Within SevenNet-l3i5 (machine-learned potential), MnFePtPd (Pmmm) is found to have a formation energy per atom of -0.21 eV per atom.

intermetallic Ho4Mn7Sn6 (Im-3m) was studied in GGA-PBE, where its formation energy per atom equals -0.19 eV per atom.

the strontium zirconium tin oxide Sr2ZrSnO6 (P4/m) was studied in GGA-PBE, where its formation energy per atom equals -2.77 eV per atom.

Ru4GeSi (P-6m2) was studied in r²SCAN (remark: doubtful: it includes the strain energy of another functional's geometry), where its formation energy per atom equals -0.03 eV per atom.

Within GGA-PBEsol, the gallium aluminum oxide GaAlO3 (Pm-3m) (remark: doubtful: it includes the strain energy of another functional's geometry) is found to have a formation energy per atom of -1.71 eV per atom.

LuTe (P63/mmc) was studied in SCAN (remark: doubtful: it includes the strain energy of another functional's geometry), where its formation energy per atom equals -1.20 eV per atom.

Co4GeSi3 (R3) was studied in SCAN (remark: doubtful: it includes the strain energy of another functional's geometry), where its formation energy per atom equals -0.45 eV per atom.

Within PBE+rVV10L, intermetallic NbRu (Cmmm) (remark: doubtful: it includes the strain energy of another functional's geometry) is found to have a formation energy per atom of -0.02 eV per atom.

Within GGA-PBEsol, the lead strontium titanium oxide PbSrTi2O6 (Amm2) is found to have a formation energy per atom of -2.85 eV per atom.

Within r2SCAN+rVV10, the lutetium indium oxide LuInO3 (C2/m) (remark: doubtful: it includes the strain energy of another functional's geometry) is found to have a formation energy per atom of -2.93 eV per atom.

NiAsS3 (C2/m) was studied in rev-vdW-DF2, where its formation energy per atom equals -0.20 eV per atom.

intermetallic Mn6FeNi (Pm-3) was studied in SevenNet-l3i5 (machine-learned potential), where its formation energy per atom equals -0.02 eV per atom.

Within r2SCAN+D3(BJ), PtSTe (R3m) is found to have a formation energy per atom of -0.04 eV per atom.

Within GGA-PBE, PbTi2SnO6 (P4/mmm) is found to have a formation energy per atom of -2.23 eV per atom.

Experiment gives MgNb2O6 (Pbcn) a formation enthalpy of -2576 kJ/mol, or -2.966 eV/atom (powder, DSC heat of reaction of MgO with Nb2O5). the magnesium niobium oxide MgNb2O6 (Cmmm) was studied in MACE-MPA-0 (machine-learned potential), where its formation energy per atom equals -2.75 eV per atom.

intermetallic BaY2Zr (P-6m2) was studied in GGA-PBE (remark: doubtful: it includes the strain energy of another functional's geometry), where its formation energy per atom equals 0.25 eV per atom.